Lu5Fe2O12 in C2 by r2SCAN+U → volume 12.0 Å³ per atom
ThI2Cl2 in I212121 by PBE → volume 56.6 Å³ per atom
TiMoB in Cmcm by r²SCAN → volume 12.2 Å³ per atom
Ni3AuSb8 in R-3 by r²SCAN → volume 21.6 Å³ per atom
Ba3MnO5 in I4/mcm by r2SCAN+U → volume 17.3 Å³ per atom
Cs2ZrF6 in P-3m1 by r²SCAN → volume 19.6 Å³ per atom [measured: volume = 19.81 Å³/atom (diffraction)]
SiHF3 in Cmc21 by r2SCAN+D4 → volume 13.7 Å³ per atom
Cs2MgAg2P2 in C2/m by HSE06 → volume 38.1 Å³ per atom
NaLaCrOsO6 in P21 by r2SCAN+U → volume 11.6 Å³ per atom
Lu2YFe3Al3 in R-3m by PBEsol → volume 16.8 Å³ per atom
Sr2Ag2NiO2Se2 in I4/mmm by r²SCAN → volume 18.1 Å³ per atom
CsBiFe2O5 in Pmc21 by r2SCAN+U → volume 15.6 Å³ per atom
Ca2BeCrN4 in I-4 by r²SCAN → volume 11.9 Å³ per atom
NaAuGe in Imm2 by r²SCAN → volume 20.1 Å³ per atom [measured: volume = 20.09 Å³/atom (diffraction)]
CuFeCl4 in P-42c by r2SCAN+rVV10 → volume 23.3 Å³ per atom
BaSrCe2O6 in Pmn21 by r²SCAN → volume 16.6 Å³ per atom
CePt2Si2 in P4/nmm by PBEsol → volume 17.3 Å³ per atom
CsPtPS4 in I4/mcm by PBE → volume 34.7 Å³ per atom
LaAc3Fe4O12 in R-3c by r2SCAN+U → volume 12.6 Å³ per atom
Ba2BiO3I in R3 by r2SCANh → volume 31.3 Å³ per atom
Na9Ba4O in R3 by PBEsol → volume 41.8 Å³ per atom
Sc2Ti2MnPt5 in Cmcm by r²SCAN → volume 16.8 Å³ per atom
BaYb4O5 in R-3m by r²SCAN → volume 14.9 Å³ per atom
KMoReO6 in P4/nmm, nonmagnetic calculation by r²SCAN → volume 12.6 Å³ per atom
CsKSn2 in P42/n by r²SCAN → volume 50.4 Å³ per atom
Sr5CuF12 in Amm2 by r²SCAN → volume 14.8 Å³ per atom
Sr2Cu2PdO4Cl2 in I4/mmm by r2SCAN+rVV10 → volume 16.6 Å³ per atom
Li2CePb3 in P-3m1 by PBE → volume 25.7 Å³ per atom
rock-salt CsF by B3LYP → volume 29.0 Å³ per atom [measured: volume = 27.11 Å³/atom (diffraction)]
Y3Fe2Co7 in R-3m by r²SCAN → volume 14.8 Å³ per atom
ordered Rb0.5K0.5Sn in C2/c by r²SCAN → volume 42.2 Å³ per atom
Ti5NbAl3 in P63/mmc by r²SCAN → volume 16.5 Å³ per atom